DFT results

zirconium digermanide (I4/mmm) by DFT-r2SCAN -> volume per atom 18 Å^3/atom [experiment: ZrGe2 (Cmcm): volume 17.78 Å³/atom (diffraction)]
Cs2PoBr6 (Fm-3m) by r²SCAN+SOC -> volume per atom 39 Å^3/atom [experiment: volume 36.87 Å³/atom (diffraction)]
BaHfTa₂O₈ (P-3m1) by optPBE-vdW -> volume per atom 18 Å^3/atom
CuGePSe (R3m), (10-10) in-plane biaxial strain of +1.5% by SevenNet-l3i5 (machine-learned potential) -> volume per atom 21 Å^3/atom
carbon disulphide (P4₂/mnm) by PET-MAD-S 1.6+D3(BJ) (machine-learned potential) (remark: doubtful: it relaxed to a cell whose proportions differ from the given one's by over 8%) -> volume per atom 27 Å^3/atom
C₂H₆Cd (P2₁/c), P = 6 GPa by rVV10 -> volume per atom 8 Å^3/atom [experiment: C2H6Cd (P21/c) at ambient pressure: volume 11.16 Å³/atom (150 K, diffraction)]
ScPdSb₂ (P4/nmm) by DFT-PBEsol -> volume per atom 21 Å^3/atom
hafnium triselenide (Cmcm) by rev-vdW-DF2 -> volume per atom 24 Å^3/atom
C₂H₄N₂Se₂ (P2₁/c), P = 2 GPa by rVV10 -> volume per atom 12 Å^3/atom
Cs₂SeI₆ (Fm-3m) by optB88-vdW -> volume per atom 43 Å^3/atom
YScCSe (P63mc) by r²SCAN+rVV10+SOC -> volume per atom 18 Å^3/atom
AuBiTe (C2/c), (001) in-plane biaxial strain of +2.4% by PET-MAD-S 1.6+D3(BJ) (machine-learned potential) (remark: doubtful: it relaxed to a cell whose proportions differ from the given one's by over 8%) -> volume per atom 28 Å^3/atom
Ni₂Cu₇Sn₃ (P3m1), P = 10 GPa by DFT-PBEsol -> volume per atom 13 Å^3/atom
Pb₃CdSe₄ (P4/mmm), P4/mmm-ordered by DFT-PBEsol -> volume per atom 27 Å^3/atom
Ga₃AlSe₃S (P3m1), (0001) in-plane biaxial strain of -0.75% by r²SCAN+D3(BJ) -> volume per atom 24 Å^3/atom
ordered Hf₀.₂₅Zr₀.₇₅Se₂ (P-4m2) by DFT-PBEsol -> volume per atom 23 Å^3/atom
B2 NiTi, P = 4 GPa by TPSS -> volume per atom 13 Å^3/atom [experiment: NiTi (P21/m) at ambient pressure: volume 13.69 Å³/atom (diffraction)]
Ga₂SiSe (Cm) by r²SCAN-L -> volume per atom 23 Å^3/atom
Zr3TaC2 (P-3m1) by DFT-PBEsol -> volume per atom 16 Å^3/atom
ordered MgTe₀.₂Se₀.₈ (Immm) by MS2 -> volume per atom 21 Å^3/atom
Y₄AgAuZn₂ (Pmm2) by MACE-MPA-0 (machine-learned potential) -> volume per atom 23 Å^3/atom
Cu2CrGaO4 (P-3m1), spins parallel by DFT-r2SCAN -> volume per atom 11 Å^3/atom
AgInSn (R3m) by DFT-r2SCAN -> volume per atom 24 Å^3/atom
LiZrPdIn (P4/nmm) by vdW-DF -> volume per atom 20 Å^3/atom